Simulation summary

Q: What does r2SCAN+SOC give for AuCu2SbS4 (I-42m)?
A: The average DOS within approximately ±0.2 eV of the Fermi level is 0.092 states/eV per atom.

Q: What does DFT-HSE06 give for trigonal MoNaCsCl$_6$ (P312) ((0001)-plane biaxial strain: -1.2%)?
A: The largest single-site spin moment (m$_{max}$) is 1.710 μ_B.

Task: estimate the Stillinger-Weber (force field) result for Cd5SeTe4 (R3m) (-2% biaxial strain in the (0001) plane).
Answer: V/N 31.8 Å³/atom

Q: What does r2SCAN+SOC give for tetragonal ZnIrBa$_2$N (P4/mmm) (-2% [110] uniaxial strain)?
A: The average DOS within approximately ±0.2 eV of the Fermi level is 0.429 states/eV per atom, the total energy per atom referenced to zero strain is 1.348 meV/atom and the uniaxial stress σ (positive in tension) is -0.831 GPa.

Task: estimate the DFT-r2SCAN result for BaAuSi2P3 (P21/m).
Answer: ρ$_{calc}$ 4.860 g/cm3, average nearest-neighbor distance 2.433 Å, unit-cell parameter a 4.723 Å, unit cell dimension b 10.48 Å, c lattice constant 6.994 Å and β (conventional cell) 107.4 °

Task: estimate the HISS result for CaMnCr4Se8 (F-43m).
Answer: net magnetization 1.21 μB/atom

Q: What does DFT-PBEsol give for trigonal Al$_3$GaN$_4$ (P3m1)?
A: The V/N is 10.7 Å³/atom.

Task: estimate the r2SCAN+SOC result for MgYGaGe2 (P3m1).
Answer: average DOS within approximately ±0.2 eV of the Fermi level 0.130 states/eV per atom

Task: estimate the r2SCAN+D3(BJ) result for NaBaSF (P4/nmm).
Answer: ε(0) 10.2

Task: estimate the GW (G0W0 from r2SCAN) result for trigonal W$_2$InRbO$_8$ (P$\bar{3}$m1).
Answer: calculated lowest direct band-gap energy E$_{dir}$ 6.999 eV

Task: estimate the DFT-PBEsol result for Ir2HfTiY (I-4m2, No. 119).
Answer: bulk resistivity at room temperature 54.1 μΩ·cm

Q: What does DFT-HSE06 give for LiBaSrCuO4 (Pmmm)?
A: The V/N is 14.1 Å³/atom.

Task: estimate the DFT-HSE06 result for rhombohedral B$_2$AsSb (R3m).
Answer: V/N 15.7 Å³/atom

When ZnV2O6 (C2) at ambient pressure is measured, the volume is 11.07 Å³/atom (diffraction).
Task: estimate the DFT (LDA) result for orthorhombic zinc metavanadate (Amm2) (P = 4 GPa).
Answer: V/N 13.6 Å³/atom

Q: What does BEEF-vdW give for trigonal dihafnium nitride (P$\bar{3}$m1)?
A: The average DOS within approximately ±0.2 eV of the Fermi level is 0.776 states/eV per atom, the mean magnitude of the group velocity on the Fermi surface is 3.028 10⁵ m/s, the orientationally averaged unscreened plasma frequency is 4.048 eV, the basal-plane Drude plasma energy ħω_p is 3.869 eV, the ω$_p$ ∥ c is 4.383 eV and the (ρλ)_avg over directions is 11.23 10⁻¹⁶ Ω m².

Q: What does DFT-PBEsol give for Na4BaP2 (R-3m)?
A: The effective mass of electrons is 0.13 m_0.